Compound, Symmetry, System, measured, Method, Result
cubic B6 Co21 Ni2, "Fm3̄m, #225", -, -, DFT (PBE), calculated bandgap 0.0 eV
2H-tungsten(IV) selenide, -, -1% biaxial strain in the (0001) plane, "WSe2 (1H monolayer, P63/mmc): hole mass = 0.4 m_e (monolayer, doped, scanning SET compressibility)", DFT (LDA), hole conductivity effective mass (directional harmonic mean) 0.917 mₑ; E(ε) − E(0) 3.055 meV per atom; half-trace of the in-plane stress tensor (compression negative) -2.548 GPa
In2GaPSb2, I-4m2, "+2% uniaxial strain along [001], other dimensions held", -, DFT (r2SCAN), mean nearest-neighbour distance 2.649 angstrom; shortest center-to-vertex distance in the Sb coordination polyhedron 2.675 angstrom; longest Sb bond length in the first coordination shell 2.816 angstrom
tetragonal Ba2 Hf1 O6 Pb1, "P4/mmm, #123", +1.5% biaxial strain in the (001) plane, -, DFT (PBEsol), E(ε) − E(0) 6.011 meV per atom; half-trace of the in-plane stress tensor (compression negative) 4.452 GPa